{"compound": "Mn2ZrWO8", "space_group": "Cmmm", "system": "(100) surface, 9.7 Å film", "method": "GAM", "remark": "not the ground state; doubtful: it includes the strain energy of another functional's geometry", "surface energy σ [J m-2]": 0.82}
{"compound": "1T-silicon ditelluride", "system": "palladium substituting for silicon (Pd_Si), 1 in 9", "method": "r2SCAN+rVV10", "near-Fermi-level density of states (DOS, window half-width ≈ 0.4 eV) [states/eV per atom]": 0.321}
{"compound": "CaHfSiO5", "space_group": "C2/c", "method": "hybrid DFT (HSE06)", "a-axis lattice constant [Å]": 6.779, "unit-cell parameter b [Å]": 8.895, "c [Å]": 7.399}
{"compound": "TaIrAl", "space_group": "P-62m", "system": "neutral aluminum-on-tantalum antisite (Al_Ta), 27-atom cell, from the pure elements", "method": "DFT-PBEsol", "E_form [eV]": -0.10}
{"compound": "MnCo4Ge6", "space_group": "I-42m", "system": "(001) surface, 12.8 Å film", "method": "DFT (LDA)", "near-Fermi-level density of states (DOS, window half-width ≈ 0.2 eV) [states/eV per atom]": 0.518, "spin polarization P close to the Fermi level [%]": -8.52, "largest local spin magnetic moment μ_spin [μ_B]": 3.843}
{"compound": "Ir2Si", "space_group": "Pnma", "method": "hybrid DFT (HSE06)", "remark": "doubtful: it includes the strain energy of another functional's geometry", "E_form [eV atom⁻¹]": -0.62}
{"compound": "Mg2Pt", "space_group": "I4/mcm", "method": "DFT (r2SCAN)", "E_form [eV atom⁻¹]": -0.74, "experiment": "formation enthalpy = -195.6 kJ/mol (powder, 298 K, solution calorimetry in tin)"}
{"compound": "Ti2TeSe6", "space_group": "C2/m", "system": "2D slab, 2 layers", "method": "rVV10", "conduction band minimum below the vacuum level [eV]": 5.37}
{"compound": "2H-tantalum(IV) sulfide", "system": "2D slab, 1 layer", "method": "r2SCAN+D3(BJ)", "electron work function [eV]": 6.05, "experiment": "TaS2 (P63/mmc): work function = 5.6 eV"}
{"compound": "BaIn3Bi2", "space_group": "C2/m", "system": "(110) surface, 15.9 Å film", "method": "DFT-PBEsol", "avg. NN distance r_NN [Å]": 3.099, "slab thickness d between the centres of the outermost atoms [Å]": 14.87, "smallest interatomic separation [Å]": 2.919}
{"compound": "Y4InSnC2", "space_group": "P-6m2", "system": "neutral interstitial indium (In_i), 32-atom cell", "method": "hybrid DFT (HSE06)", "near-Fermi-level density of states (DOS, window half-width ≈ 0.4 eV) [states/eV per atom]": 0.308}
{"compound": "Y2Ir4Ge3Si", "space_group": "P-4m2", "system": "neutral iridium monovacancy (V_Ir) (site 3 of 3), 30-atom cell, from the pure elements", "method": "DFT (r2SCAN)", "E_form [eV]": 1.72}
{"compound": "Rb2PdP2", "space_group": "Cmcm", "method": "DFT-PBEsol", "E_form [eV atom⁻¹]": -0.52}
{"compound": "V5Ga2C3", "space_group": "R-3m", "system": "neutral vanadium monovacancy (v_V) (site 3 of 3), 40-atom cell", "method": "DFT (r2SCAN)", "average outward breathing displacement of the defect's nearest neighbours [Å]": -0.008, "greatest distance moved by any host atom [Å]": 0.069}
{"compound": "TiTa2Mo6", "space_group": "P-31m", "system": "silver substituting for molybdenum (Ag_Mo), 1 in 18", "method": "r2SCAN+rVV10", "near-Fermi-level density of states (DOS, window half-width ≈ 0.4 eV) [states/eV per atom]": 0.710}
{"compound": "SrLaGa2", "space_group": "P-1", "system": "In substituting for Ga (8-fold site), 1 in 16", "method": "DFT (r2SCAN)", "a-axis lattice constant [Å]": 4.386, "unit-cell parameter b [Å]": 6.366, "c [Å]": 9.129, "mean distance between the dopant and its 2 nearest neighbours [Å]": 2.804, "relative change in volume per atom [%]": 1.099}
{"compound": "Ta2Pt4Ni3", "system": "(001) film, about 8 Å thick (on the ordered crystal's own axes)", "method": "DFT (r2SCAN)", "electron work function [eV]": 4.87}
{"compound": "In3SbS6", "space_group": "P2_1/m", "system": "(010) surface, 3.8 Å film", "method": "DFT (r2SCAN)", "valence band maximum below the vacuum level [eV]": 6.33}
{"compound": "titanium sesquisulfide (Ti2S3)", "space_group": "P-31c", "system": "neutral titanium monovacancy (V_Ti) (site 2 of 3), 40-atom cell", "method": "DFT (r2SCAN)", "near-Fermi-level density of states (DOS, window half-width ≈ 0.4 eV) [states/eV per atom]": 0.536}
{"compound": "ZrRuFeSn", "space_group": "F-43m", "method": "DFT-PBEsol", "incompressibility [GPa]": 200}
{"compound": "HfTiN2", "space_group": "C2/m", "system": "(100) surface, 4.6 Å film", "method": "DFT (r2SCAN)", "surface energy σ [J m-2]": 3.02}
{"compound": "bismuth tantalate (BiTaO4)", "space_group": "Cm", "system": "(010) surface, 3.9 Å film", "method": "DFT-PBEsol", "valence band maximum below the vacuum level [eV]": 6.80}
{"compound": "V3B2", "space_group": "P4/mbm", "method": "LDA (VWN)", "near-Fermi-level density of states (DOS, window half-width ≈ 0.4 eV) [states/eV per atom]": 0.406}
{"compound": "Ga2SeS", "space_group": "R3m", "system": "2D slab, 1 layer", "method": "HSE06@PBE", "remark": "doubtful", "valence band maximum below the vacuum level [eV]": 6.37}
{"compound": "Sc3In2Al3N8", "space_group": "P2/m", "system": "silicon substituting for aluminum (Si_Al) (site 1 of 2), 1 in 6", "method": "TASK", "theoretical largest spacing between adjacent energy levels near the Fermi level [eV]": 2.435, "theoretical highest occupied to lowest unoccupied eigenvalue gap [eV]": 0.000}
{"compound": "Ti2Pd5Cu", "space_group": "I4/mmm", "method": "DFT-PBEsol", "average volume per atom [A^3/atom]": 14.2}
{"compound": "Mn6GaGe", "space_group": "P-6m2", "system": "iron substituting for manganese (Fe_Mn) (site 2 of 2), 1 in 18", "method": "DFT (r2SCAN)", "remark": "doubtful: the cells may be in different spin or electronic states, so their differences needn't come from the stated change", "ΔE_sub [eV]": 0.92}
{"compound": "Lu4Te2SeS", "space_group": "P2/m", "method": "DFT (r2SCAN)", "average volume per atom [A^3/atom]": 23.9}
{"compound": "PbMnBr4", "space_group": "P2/m", "method": "r2SCAN+rVV10", "E_form [eV atom⁻¹]": -1.31}
{"compound": "GaAl5P3As3", "space_group": "Pm", "system": "neutral phosphorus-on-arsenic antisite (P_As) (site 2 of 3), 24-atom cell, from the pure elements", "method": "mBEEF", "remark": "doubtful: it includes the strain energy of another functional's geometry", "E_form [eV]": -0.24}
{"compound": "PtSnS", "space_group": "Pca2_1", "method": "HSE12", "m_e* [m₀]": 0.22}
{"compound": "NbSiSe", "space_group": "P4/nmm", "system": "2D slab, 1 layer", "method": "rVV10", "near-Fermi-level density of states (DOS, window half-width ≈ 0.2 eV) [states/eV per atom]": 0.425}